Within DFT-PBEsol, ScGaO3 (R3c) is found to have a shear modulus (Hill average) of 77.81 GPa, a Young's modulus (Hill average) of 205.1 GPa, an elastic constant C11 of 329.2 GPa, an elastic constant C12 of 171.8 GPa and an elastic constant C13 of 116.3 GPa.

Within PET-OMat-S (machine-learned potential), half-Heusler LuPtBi is found to have a shear modulus (Hill average) of 43.70 GPa, a Young's modulus (Hill average) of 113.7 GPa, an elastic constant C11 of 145.4 GPa, an elastic constant C12 of 69.66 GPa, an elastic constant C44 of 48.09 GPa and a Poisson's ratio (Hill average) of 0.300.

diamond cubic Si was studied in DFT (LDA), where its shear modulus (Hill average) equals 63.94 GPa, its Young's modulus (Hill average) equals 157.0 GPa, its elastic constant C11 equals 161.2 GPa, its elastic constant C12 equals 63.59 GPa and its elastic constant C44 equals 76.60 GPa. Experiment gives it a shear modulus of 66.2 GPa, a Young's modulus of 160 GPa (diamond), a C11 of 165.8 GPa (single crystal, 300 K), a C12 of 64 GPa (cubic, single crystal, 298 K) and a C44 of 79.2 GPa (cubic, single crystal, 298 K).

Cd3SSe2 (I-4m2) was studied in MACE-MPA-0 (machine-learned potential), where its shear modulus (Hill average) equals 13.10 GPa, its Young's modulus (Hill average) equals 35.63 GPa, its elastic constant C11 equals 64.95 GPa, its elastic constant C12 equals 24.04 GPa, its elastic constant C13 equals 37.88 GPa and its elastic constant C33 equals 51.02 GPa.

Within PET-OMat-S (machine-learned potential), Ga4P2AsSb (R3m) is found to have a shear modulus (Hill average) of 36.26 GPa, a Young's modulus (Hill average) of 90.19 GPa, an elastic constant C11 of 110.2 GPa, an elastic constant C12 of 32.66 GPa, an elastic constant C13 of 29.29 GPa and an elastic constant C33 of 125.3 GPa.

ZrSnO4 (Cmmm) was studied in MACE-MPA-0 (machine-learned potential), where its shear modulus (Hill average) equals 84.89 GPa and its Young's modulus (Hill average) equals 220.6 GPa.

Within DFT-r2SCAN, double perovskite Ba2NiWO6 is found to have a shear modulus (Hill average) of 70.90 GPa, a Young's modulus (Hill average) of 182.9 GPa, an elastic constant C11 of 208.7 GPa, an elastic constant C12 of 113.1 GPa, an elastic constant C44 of 92.38 GPa and a largest spin moment on one atom of 1.685 μB. As measured, it has an ordered moment of 2.3 μB (perovskite, for Ni, neutron diffraction).

InAg3O2 (R-3m) was studied in SevenNet-0 (machine-learned potential) (remark: doubtful: it relaxed to a cell whose proportions differ from the given one's by over 8%), where its shear modulus (Hill average) equals 4.43 GPa, its Young's modulus (Hill average) equals 12.95 GPa, its elastic constant C11 equals 60.76 GPa, its elastic constant C12 equals 44.76 GPa, its elastic constant C13 equals 54.41 GPa and its elastic constant C33 equals 94.50 GPa.

Within PET-OMat-S (machine-learned potential), Fe2CoPdNi4 (Pmmm) is found to have a shear modulus (Hill average) of 86.53 GPa and a Young's modulus (Hill average) of 222.3 GPa.

Sc4AlN5 (R-3m) was studied in PET-OMat-S (machine-learned potential), where its shear modulus (Hill average) equals 139.2 GPa, its Young's modulus (Hill average) equals 338.7 GPa, its elastic constant C11 equals 397.6 GPa, its elastic constant C12 equals 111.6 GPa, its elastic constant C13 equals 85.44 GPa and its elastic constant C33 equals 432.1 GPa.

Within MACE-MPA-0 (machine-learned potential), ScInO3 (R3c) is found to have a shear modulus (Hill average) of 71.39 GPa, a Young's modulus (Hill average) of 186.7 GPa, an elastic constant C11 of 274.5 GPa, an elastic constant C12 of 134.2 GPa, an elastic constant C13 of 103.9 GPa and an elastic constant C33 of 234.3 GPa.

Within MACE-MPA-0+D3(BJ) (machine-learned potential), Zn3Te2S (Cmc21) is found to have a shear modulus (Hill average) of 20.95 GPa, a Young's modulus (Hill average) of 55.90 GPa, a Poisson's ratio (Hill average) of 0.334, a longitudinal speed of sound in a polycrystal of 3.970 km/s, a transverse speed of sound in a polycrystal of 1.981 km/s and an elastic Debye temperature of 226.1 K.